ordered In0.5Ga0.5S (space group P-6m2, hexagonal), cell parameters taken from InGaSe2
functional: HSE03
calculated smallest direct gap: 1.210 eV

rock-salt RbBr (space group Fm-3m), +3% biaxial strain in the (110) plane
functional: PBE0@PBE
calculated smallest direct gap: 5.921 eV
expt.: unstrained RbBr (NaCl structure, Fm-3m): band gap 7.51 eV

w-BAs
functional: GW (G0W0@PBEsol)
calculated smallest direct gap: 2.929 eV
expt.: BAs (F-43m): smallest direct gap 4.12 eV (298 K, ellipsometry)

BC2N (space group P2221, orthorhombic)
functional: HSE06@PBE
calculated smallest direct gap: 3.384 eV

WMoS2Se2 (space group Pm), -4.5% biaxial strain in the (001) plane, other dimensions held
functional: GW (G0W0@PBE)
remark: doubtful
calculated smallest direct gap: 1.491 eV
expt.: WMoS2Se2 (alloy, P63/mmc): optical gap 1.74 eV (nanostructure, UV-Vis absorbance)

AlGaInAs3 (space group Cm, monoclinic)
functional: PBE+D3(BJ)
calculated smallest direct gap: 0.492 eV

ZnMg2O3 (space group P-3m1, trigonal)
functional: GGA-PBE
calculated smallest direct gap: 2.982 eV

ordered In0.5Al0.5P (space group P3m1, trigonal)
functional: GGA-PBE
calculated smallest direct gap: 1.184 eV
expt.: In0.5Al0.5P (alloy, F-43m): smallest direct gap 2.61 eV (film, 6e+17 carriers per cm³, p-type cladding layer in laser structure, photoreflectance)

Rb2Mg2SbBi (space group P4mm), -2% uniaxial strain along [001]
functional: GLLB-SC
calculated smallest direct gap: 2.200 eV

Sn3GeO4 (space group P21), -3% biaxial strain in the (010) plane
functional: DFT-LDA
calculated smallest direct gap: 1.058 eV

cubic perovskite SnMgO3
functional: GW (G0W0@PBE)
calculated smallest direct gap: 3.423 eV

Zn2GeSe3 (space group P3m1, trigonal)
functional: r²SCAN+rVV10
calculated smallest direct gap: 1.446 eV

Pt3PbCaO8 (space group R3m, rhombohedral)
functional: PBE0@PBE
calculated smallest direct gap: 2.761 eV

MoTiNa2O6 (space group R3, rhombohedral), (0001) plane strained biaxially by +3%
functional: GGA-PBEsol
calculated smallest direct gap: 2.023 eV

Mo3WS4Te4 (space group Pm, monoclinic), (001) plane strained biaxially by +3%
functional: HSE06@PBE
calculated smallest direct gap: 1.512 eV

Sn2CSi5 (space group Cmm2, orthorhombic), at 4 GPa
functional: PBE0
remark: doubtful: the k-points may have missed a band edge, or a crossing of bands
calculated smallest direct gap: 0.434 eV